Task: estimate the DFT-r2SCAN result for trigonal NiAs$_2$O$_6$ [P$\bar{3}$1m].
Answer: largest local moment 1.71 μ_B, saturation magnetization 0.00 T and E(lowest non-FM order) − E(FM) -7 meV per magnetic atom
In the lab, it shows an ordered moment of 2.11 μB (for Ni).

Q: What does DFT-r2SCAN give for tetragonal BaPd$_2$Sb$_2$ [I4/mmm]?
A: The atomic volume is 25.0 Å³ per atom.

Task: estimate the DFT-r2SCAN result for orthorhombic K$_2$MnO$_2$ [C222$_1$].
Answer: atomic volume 17.6 Å³ per atom

Q: What does DFT-PBE give for ZrSnO3 [C2/m]?
A: The atomic volume is 20.9 Å³ per atom.

Q: What does DFT-r2SCAN give for hexagonal Rb$_2$OsNbO$_6$ [P6$_3$mc]?
A: The magnetization M is 0.00 μ_B/atom.

Q: What does r2SCANh give for rhombohedral Li$_2$TaSbO$_6$ [R$\bar{3}$]?
A: The ΔE$_f$ is -2.39 eV/atom.

Task: estimate the DFT-r2SCAN result for tetragonal ZnBe$_2$WN$_4$ [P$\bar{4}$2m].
Answer: atomic volume 9.9 Å³ per atom

Q: What does rev-vdW-DF2 give for (HBr)2(SBr2) [C2]?
A: The magnetization M is 0.00 μ_B/atom.

Task: estimate the PBEsol against the same mixture result for cubic MnNiSn [F$\bar{4}$3m] (compare: mixture).
Answer: PBEsol decomposition energy ΔE$_{decomp}$ (compound minus competing-phase mixture) 95 meV/atom

Q: What does r2SCAN+U give for orthorhombic KNd$_2$NiO$_5$ [Immm] (remark: 4f moments left out)?
A: The largest local moment is 1.26 μ_B, the saturation magnetization is 0.09 T, the absolute spin polarisation at the Fermi level is 100 % and the E(lowest non-FM order) − E(FM) is 24 meV per magnetic atom.

Task: estimate the r2SCAN+U result for monoclinic CuMn$_2$F$_6$ [P2$_1$/c] (remark: the magnetic order is undecided).
Answer: largest local moment 4.16 μ_B, saturation magnetization 0.00 T and E(lowest non-FM order) − E(FM) -54 meV per magnetic atom

Task: estimate the DFT-r2SCAN result for tetragonal LiCa$_2$GdS$_4$ [I4/mmm].
Answer: density 3.48 g/cm^3, E$_{hull}$ (compound itself excluded from the hull) 8 meV/atom and E$_{coh}$ per atom 4.96 eV/atom

Q: What does DFT-r2SCAN give for orthorhombic Cs$_2$BiClF$_4$ [Amm2]?
A: The magnetization M is 0.00 μ_B/atom.

Task: estimate the HSE06+D3 result for rhombohedral Sr$_2$Cd$_3$I$_{10}$ [R$\bar{3}$m].
Answer: calculated energy band gap 3.38 eV

Task: estimate the r2SCAN+rVV10 result for monoclinic Y$_3$Mn$_4$ZnAl [C2/m].
Answer: largest local moment 3.87 μ_B, saturation magnetization 0.00 T, absolute spin polarisation at the Fermi level 0.0 % and E(lowest non-FM order) − E(FM) -111 meV per magnetic atom

Task: estimate the DFT-PBE result for orthorhombic EuPdGa [Pnma].
Answer: density 8.48 g/cm^3, E$_{hull}$ (compound itself excluded from the hull) -38 meV/atom, E$_{coh}$ per atom 3.53 eV/atom and DOS at the Fermi level 0.99 per eV per atom

Q: What does DFT-HSE06 give for tetragonal Ba$_2$LuO$_3$Cl [P4/nmm]?
A: The calculated energy band gap is 4.86 eV.

Q: What does DFT-PBE give for orthorhombic Sr$_2$Pb [Pnma]?
A: The density is 5.31 g/cm^3, the E$_{hull}$ (compound itself excluded from the hull) is -70 meV/atom, the E$_{coh}$ per atom is 2.61 eV/atom and the DOS at the Fermi level is 0.01 per eV per atom.

Q: What does vdW-DF-cx give for tetragonal Ta$_2$Se [P4/nmm]?
A: The ΔE$_f$ is -0.47 eV/atom.

Task: estimate the DFT-r2SCAN result for tetragonal LuScAs$_2$ [P$\bar{4}$m2].
Answer: density 5.16 g/cm^3, E$_{hull}$ (compound itself excluded from the hull) 518 meV/atom and E$_{coh}$ per atom 4.65 eV/atom

Q: What does DFT-HSE06 give for elpasolite Rb$_2$KScF$_6$?
A: The calculated energy band gap is 8.53 eV.

Q: What does r2SCAN+rVV10 give for trigonal Pb$_3$Cd$_4$Te$_2$I$_{10}$ [P$\bar{3}$m1]?
A: The calculated energy band gap is 1.14 eV.

Task: estimate the DFT-r2SCAN result for cubic cesium hexachloroniobate(V) [F$\bar{4}$3m].
Answer: ΔE$_f$ -1.78 eV/atom

Q: What does DFT-HSE06 give for monoclinic CsInP$_2$ [P2$_1$]?
A: The calculated energy band gap is 2.12 eV.